Calculated properties

According to HSE06+BSE, AlBN₂ [No. 31] has an E_b^exc of the direct-exciton ground state of 0.352 eV and a 589 nm refractive index with excitonic contributions included of 2.197.

According to r²SCAN, Sc₃CoIn₂ [No. 123] (ε_biax = +2.4% in the (110) plane, all other strains zero) has a total magnetic moment per atom of 0.11 μB/atom.

At the OFR2 level, RhCu₂Ga [No. 123] (uniaxial [110] strain of +2%) shows a mean atomic volume of 12.6 Å³/atom.

According to PET-OMat-S (machine-learned potential), BeZn₂O₃ [No. 36] has a mean phonon thermal conductivity κ_ph at a temperature of 300 K of 16.69 W m-1 K-1 and a κ_l,avg (300 K, no isotope scattering) of 17.87 W m-1 K-1.

According to SevenNet-l3i5 (machine-learned potential), CaNi4O8 [R-3m] has a mean atomic volume of 12.2 Å³/atom.

According to SevenNet-0 (machine-learned potential), Ba₂ScRuO₆ [No. 225] (remark: not the ground state) has a formation enthalpy of -2.49 eV atom⁻¹.

According to r²SCAN, In₂Al₂Sb₃As [No. 115] has a mass per unit volume of 4.916 g/cm^3, an average nearest-neighbor distance of 2.674 Å, a cell parameter a of 4.422 Å, a c-axis lattice parameter of 12.51 Å and a mean bond length between the Sb site and its 4 nearest neighbours of 2.722 Å.

At the HSE level, ZrCo₂In [No. 71] shows an electronic density of states near the Fermi level (within about 0.4 eV) of 0.380 states/eV per atom, a spin polarization near the Fermi level of -43.03 % and a maximum local spin moment of 1.881 Bohr magnetons.

At the rev-vdW-DF2 level, alpha-PbO2-type TiO₂ (uniaxial [010] strain of -1.2%) shows a calculated energy band gap of 2.60 eV. When TiO2 (Pbcn) is measured, the band gap is 3.18 eV (powder, nanostructure, valence-loss EELS and UV-VIS diffuse reflectance).

At the r²SCAN level, W3Mo5 [P4mm] (on the lattice of Ta3Mo5) (remark: doubtful) shows an electronic density of states near the Fermi level (within about 0.2 eV) of 0.474 states/eV per atom.

At the HSE level, MgHg₂Zn₅Te₈ [No. 156] shows a calculated energy band gap of 1.16 eV.

At the r²SCAN level, ordered Cd₀.₈Mg₀.₂Se [No. 166] (keeping the Ca₄MgSe₅ lattice) shows a calculated energy band gap of 0.33 eV.

According to r²SCAN, LiZn₂AlSe₄ [No. 82] has a mean atomic volume of 22.7 Å³/atom.

At the r²SCAN level, ordered Hf₀.₅Zr₀.₅O₂ [No. 65] (at 9 GPa) shows a mean atomic volume of 12.2 Å³/atom.

At the GGA-PBEsol level, HfRhP [No. 216] (remark: doubtful) shows an ε(0) of 21.0.

According to r²SCAN, SrZn [No. 63] (keeping the SrAl lattice) has an EPC constant λ of 0.524 and an electron mean free path (EMFP) at 300 K of 5.220 nm.

According to LDA, InGa3PSb3 [P3m1] (remark: doubtful: it includes the strain energy of another functional's geometry) has a formation enthalpy of -0.09 eV atom⁻¹.

According to rev-vdW-DF2, AuGaSe₂ [No. 1] (keeping the AuGaTe₂ lattice) has a calculated energy band gap of 0.94 eV.

At the r²SCAN level, CdZn3Te4 [R3m] shows a lowest optical phonon frequency at Γ (imaginary shown as negative) of 28.65 cm-1, a mean phonon thermal conductivity κ_ph at a temperature of 300 K of 6.644 W m-1 K-1, a 300 K lattice thermal conductivity (LTC) transverse to the c axis of 7.328 W m-1 K-1, a κ_L,c(300 K) of 5.274 W m-1 K-1 and a κ_l,avg (300 K, no isotope scattering) of 6.835 W m-1 K-1.

According to LDA, ordered Sc₀.₅In₀.₅N [No. 51] has an electron effective mass m* of 0.25 mₑ.

According to r²SCAN, ordered Ta₁.₅Nb₁.₅C₂ [No. 38] has a mean atomic volume of 12.1 Å³/atom.

At the HSE06+D3 level, F [No. 64] shows a calculated direct gap E_g,dir of 6.551 eV.

At the PET-OMat-S (machine-learned potential) level, V₂TaSn [No. 63] ((001) biaxial strain, ε = -1.5%) shows a strain energy per atom of 6.656 meV per atom and an avg. in-plane stress (+ = tension) of -4.449 GPa.

At the DD-PBE0 level, PdO₂ [No. 164] shows a calculated energy band gap of 2.02 eV.

According to AM05, IrPtNiAl₃ [No. 99] has a calculated energy band gap of 0.00 eV.

At the GGA-PBEsol level, TaNb₃Mo₃Pt [No. 47] shows a bulk elastic modulus of 240 GPa.

At the r²SCAN level, K₂Li₂SeTe [No. 99] (uniaxial [110] strain of -2.4%) shows a lowest optical phonon frequency at Γ (imaginary shown as negative) of 79.29 cm-1, a direction-averaged optical dielectric constant of 3.942 and a zero-frequency electronic refractive index (directional average) of 1.985.

At the GGA-PBEsol level, NaAgSe [No. 216] shows a speed of sound (longitudinal, polycrystalline) of 3.594 km s⁻¹, a transverse wave speed c_T in a polycrystalline solid of 1.830 km s⁻¹ and an elastic Debye temperature θ_D of 217.2 K.

At the HSE level, LaCuSn [F-43m] shows a calculated energy band gap of 0.00 eV.

According to r²SCAN, Ca2Pb3O8 [C2/m] (at 15 GPa) has a mean atomic volume of 13.6 Å³/atom.

According to GGA-PBEsol, Si2CGe [Fmm2] has a bulk elastic modulus of 113 GPa.

At the GGA-PBEsol level, Pd5In [P-62m] (remark: without LO-TO splitting) shows a highest phonon wavenumber at q = 0 (without LO–TO splitting) of 214 cm-1.